Computed values

hybrid DFT (HSE06) predicts that MgLi2SnTe4 (I-4) (at 2 GPa) has a calculated bandgap energy of 1.94 eV.

hybrid DFT (HSE06) predicts that Al3BAs4 (Amm2) (on the lattice of Al3BP4) has a calculated bandgap energy of 1.27 eV.

optB86b-vdW gives Ag2CdSiS4 (Pmn21) (+1.2% shear strain between [010] and [100]) a calculated bandgap energy of 1.02 eV. When unstrained Ag2CdSiS4 (Pmn21) is measured, the band gap is 2.56 eV (powder, diffuse reflectance).

MS0 gives MgZn3S2Se2 (R3m) (remark: doubtful: the cell isn't fully relaxed) a calculated bandgap energy of 2.06 eV.

GLLB-SC gives α-GeTe (R3m) (-1.6% biaxial strain in the (10-10) plane) a calculated bandgap energy of 0.63 eV. In the lab, unstrained GeTe (R3m) shows an optical gap of 0.8 eV (crystalline, approximate absorption edge, probably Burstein-shifted above the true gap).

DFT (LDA) gives Mg2TeSe (P4/nmm) (2 + 2 superlattice) a calculated bandgap energy of 0.82 eV.

MS-B86bl predicts that Ru2PtAl3 (Cmmm) (at 4.5 GPa) has a calculated bandgap energy of 0.00 eV.

hybrid DFT (HSE06) gives Ta3Ag2 (Fmmm) a calculated bandgap energy of 0.00 eV.

SCAN+rVV10 predicts that NaLiZnS2 (P3m1) has a calculated bandgap energy of 2.49 eV. As measured, NaLiZnS2 (alloy, P-3m1) has a band gap of 3.41 eV (UV-Vis transmission).

vdW-DF3-opt2 gives Ga2AlInN2As2 (Pm) a calculated bandgap energy of 0.00 eV.

PBEsol+D3 predicts that Mg4O3F2 (C2/m) has a calculated bandgap energy of 4.28 eV.

revTPSS gives GeSi7 (I-42m) a calculated bandgap energy of 0.43 eV.

HISS gives W2OF8 (C2/m) (+3.6% biaxial strain in the (001) plane, other dimensions held) a calculated bandgap energy of 1.65 eV.

DFT-PBEsol gives CsLiMnTe2 (I-4m2) (remark: not the ground state) a calculated bandgap energy of 0.42 eV.

hybrid DFT (HSE06) predicts that MgInAlSe4 (I-4) (+0.5% biaxial strain in the (110) plane) has a calculated bandgap energy of 2.81 eV.

hybrid DFT (HSE06) predicts that SrPtSeO6 (P312) has a calculated bandgap energy of 4.04 eV.